According to r2SCAN0, cubic RbBH4 in F-43m, cubic has a calculated minimum direct energy gap of 8.40 eV.
At the HSE06, corrected for spin-orbit coupling level, PbTlI3 in Cmcm, orthorhombic shows a calculated minimum direct energy gap of 2.08 eV. Experimentally, it has a band gap of 2.23 eV (powder, 295 K, diffuse reflectance).
According to HSE06, InAgTe2 in I-42d, tetragonal has a calculated minimum direct energy gap of 1.01 eV. As measured, InAgTe2 (I-42d) has a smallest direct gap of 1.12 eV (300 K, absorption).
At the PBE+D3 level, MoI2 in Cmce, orthorhombic shows a calculated minimum direct energy gap of 1.65 eV.
At the HSE06+D3 level, WOF4 in P-1, triclinic (remark: D3 may have made this false) shows a calculated minimum direct energy gap of 6.41 eV.
At the DD-r2SCANH with spin-orbit coupling level, KAg2PS4 in I-42m (on the r2SCAN structure) shows a calculated minimum direct energy gap of 3.27 eV.
At the DD-r2SCANH level, CdSb in Pbca, orthorhombic (on the r2SCAN+rVV10 structure) shows a calculated minimum direct energy gap of 0.76 eV.
According to r2SCAN, NaSb in P2_1/c, monoclinic has a calculated minimum direct energy gap of 0.86 eV. Experiment gives NaSb (P21/c) a band gap of 0.82 eV.
At the HSE06+D3 level, AlH3 in R-3c, rhombohedral shows a calculated minimum direct energy gap of 4.07 eV. Experiment gives it an optical gap of 3.72 eV (powder, UV-vis diffuse reflectance absorption edge).
At the G0W0 from r2SCAN level, Ca10Ge16B6O51 in Pba2 (on the r2SCAN structure) shows a calculated minimum direct energy gap of 6.20 eV.
At the RPBE level, Pb2Nb2O3(SeO3)4 in C2/c shows a calculated minimum direct energy gap of 3.05 eV.
According to B3LYP, LBO (LiB3O5) (on the r2SCAN structure) has a calculated minimum direct energy gap of 8.68 eV. Measurements on it find a band gap of 7.78 eV (298 K, direct).